Calculated properties

Formula  Symmetry  Case  Theory  Remark  Result  experimental value
PtPd5GeSi2  Amm2  substitutional Cu impurity at the Pd site (site 3 of 3), 1/20 substitution  DFT-r2SCAN  -  lattice constant a 3.522 Å; lattice constant b 11.29 Å; lattice constant c 6.575 Å; mean distance from the doped site to its 11 nearest neighbours 2.717 Å; change in volume per atom -0.811 %  -
hcp Ag  P63/mmc  Sb substitutional, x_Sb = 3.12%  DFT-r2SCAN  -  lattice constant a 2.904 Å; lattice constant c 4.786 Å; mean distance from the doped site to its 12 nearest neighbours 2.965 Å; change in volume per atom 1.185 %  -
Mg2NiGa3  Cmcm  -  DFT-r2SCAN  -  lattice constant a 5.388 Å; lattice constant b 8.521 Å; lattice constant c 8.290 Å; density 5.523 g/cm³; mean distance to the nearest neighbour 2.600 Å; shortest distance between two atoms 2.474 Å  a = 5.415, b = 8.651, c = 8.562 Å (single crystal, single-crystal X-ray diffraction, on the paper's own axes)
CaRh4P3  P4/mmm  -  DFT-r2SCAN  -  lattice constant a 3.961 Å; lattice constant c 7.627 Å  -
ilmenite-type ZnGeO3  R-3  substitutional Bi impurity at the Zn site, 1/8 substitution  DFT-r2SCAN  -  lattice constant a 5.039 Å; lattice constant c 14.25 Å; mean distance from the doped site to its 3 nearest neighbours 2.226 Å; change in volume per atom 5.910 %  -
La2Ru2GeSi  P4mm  -  DFT-r2SCAN  -  lattice constant a 4.291 Å; lattice constant c 7.139 Å; density 7.337 g/cm³; mean distance to the nearest neighbour 2.662 Å; mean distance from Ge to its 4 nearest neighbours 2.511 Å  -
Pt2Te  P63/mmc  I substituting for Te, 1 in 8  DFT-r2SCAN  -  lattice constant a 3.913 Å; lattice constant c 8.903 Å; mean distance from the doped site to its 6 nearest neighbours 2.748 Å; change in volume per atom 0.595 %  -
Ga6Sn  P4/nbm  -  DFT-r2SCAN  -  lattice constant a 5.832 Å; lattice constant c 8.063 Å; density 6.504 g/cm³; mean distance to the nearest neighbour 2.698 Å; shortest distance between two atoms 2.550 Å  -
AlSF  P3m1  -  HSE06+D3  -  lattice constant a 3.606 Å; lattice constant c 5.133 Å; density 2.241 g/cm³; mean distance to the nearest neighbour 1.859 Å; mean distance from Al to its nearest neighbour 1.653 Å  -
Fe3O4  Amm2  substitutional Be impurity at the Fe site (site 1 of 2), 1/18 substitution  DFT-r2SCAN  -  lattice constant a 9.840 Å; lattice constant b 2.783 Å; lattice constant c 9.805 Å; change in volume per atom -0.218 %  -
ZrPdSi  Pnma  substitutional Cd impurity at the Pd site, 1/8 substitution  DFT-r2SCAN  -  lattice constant a 6.650 Å; lattice constant b 3.925 Å; lattice constant c 7.658 Å; mean distance from the doped site to its 12 nearest neighbours 2.896 Å; change in volume per atom 1.494 %  -
Cs2MnF5  P4/mmm  Cd substituting for Mn, 1 in 4  DFT-r2SCAN  not the ground state  lattice constant a 6.518 Å; lattice constant c 4.169 Å; mean distance from the doped site to its 4 nearest neighbours 2.198 Å; change in volume per atom 2.179 %  -
MgPb3Sn2Se6  P3m1  substitutional Bi impurity at the Pb site (site 2 of 3), x_Bi = 16.7%  DFT-r2SCAN  -  lattice constant a 4.249 Å; lattice constant c 20.98 Å; mean distance from the doped site to its 6 nearest neighbours 2.978 Å; change in volume per atom 0.298 %  -
MgYAu4Zn2  R-3m  -  DFT-r2SCAN  -  lattice constant a 4.483 Å; lattice constant c 25.27 Å; density 11.69 g/cm³; mean distance to the nearest neighbour 2.747 Å; shortest distance between two atoms 2.693 Å  -
scheelite SrWO4  I41/a  Pt substituting for W, 10% Pt  DFT-HSE06  -  lattice constant a 5.442 Å; lattice constant c 11.99 Å; mean distance from the doped site to its 4 nearest neighbours 1.830 Å; change in volume per atom -0.228 %  -
Hf3ZrO8  Amm2  -  DFT-HSE06  -  lattice constant a 3.580 Å; lattice constant b 7.158 Å; lattice constant c 10.38 Å  -